Computed values

| crystal | space group | case | experimental value | functional | remark | result |
|---|---|---|---|---|---|---|
| cubic IrK2H6 | Fm-3m, no. 225 | - | - | DFT (r2SCAN) | the magnetic order is undecided | magnetic moment per atom 0.11 μB per atom |
| HfMo2O8 | P4/nnc | - | - | DFT (r2SCAN) | - | ΔHf -2.53 eV per atom |
| triclinic Al2YAsSe6 | P1, no. 1 | - | - | r2SCAN+rVV10 | - | volume per atom 27.2 Å3/atom |
| tetragonal SnCd2Cs2Sb | P4mm, no. 99 | - | - | DFT (r2SCAN) | - | ΔHf -0.35 eV per atom |
| orthorhombic Li3BO3 | Pnma, no. 62 | - | Li3BO3 (P21/c): volume 8.74 Å³/atom (diffraction) | a learned potential, on a structure that the potential relaxed and DFT didn't | - | volume after relaxation with a machine-learning interatomic potential instead of DFT 9.17 Å3/atom; E_f (MLIP energy and geometry, not DFT-relaxed) -2.504 eV per atom; ΔE_MLIP vs. competing phases (MLIP-relaxed, not DFT-relaxed) 35 meV/atom |
| rhombohedral UPbO4 | R-3m, no. 166 | - | - | r2SCAN+rVV10 | - | ε(0) 35.9 |
| trigonal MoTaLiO6 | P31c, no. 159 | - | - | DFT (LDA) | - | volume per atom 10.4 Å3/atom |
| orthorhombic ZrSBr | Pmmn, no. 59 | wavelength: 633, thickness: 10 | - | PBE, for the best-conducting or the mean polarisation | - | first plasmon energy Ep (best-conducting or mean polarisation) 2.07 eV |